vanadyl molybdate (VMoO5) [P4/n] by SCAN (remark: doubtful: it includes the strain energy of another functional's geometry) => enthalpy of formation -2.36 eV per atom
PdGa [Pm-3m] by PET-MAD-S 1.6 (machine-learned potential) => atomic volume 14.5 Å3/atom; vs expt.: PdGa (P213): volume 14.68 Å³/atom (295 K, diffraction)
Sr2ZrPbO6 [R3] by CAM-B3LYP => theoretical energy gap 6.99 eV
La2Fe2Ag [Cmmm] by GGA-PBEsol => mass per unit volume 7.848 g/cm3, mean distance to the closest neighbouring atom 2.633 Å, unit-cell parameter a 3.784 Å, unit-cell edge length b 13.68 Å, lattice parameter c 4.065 Å, average distance from the Fe site to its 9 nearest neighbors 2.785 Å
ordered Cu2ZnSi0.5Ge0.5S4 [C2], +1% uniaxial strain along [010] by r²SCAN => hole eff. mass (directional harmonic avg.) 0.700 m0, energy relative to the unstrained structure 0.358 meV per atom, uniaxial normal stress (compression negative) 0.656 GPa
NaCaAs [F-43m] by r²SCAN (remark: doubtful) => electron band mass 0.61 m0
K2CuCoH6 [P-3m1] by HSE => compression modulus 27 GPa
PbSiC2 [Pmm2], at 1.5 GPa by DFT-LDA => density of states within about 0.2 eV of the Fermi energy 0.327 states/eV per atom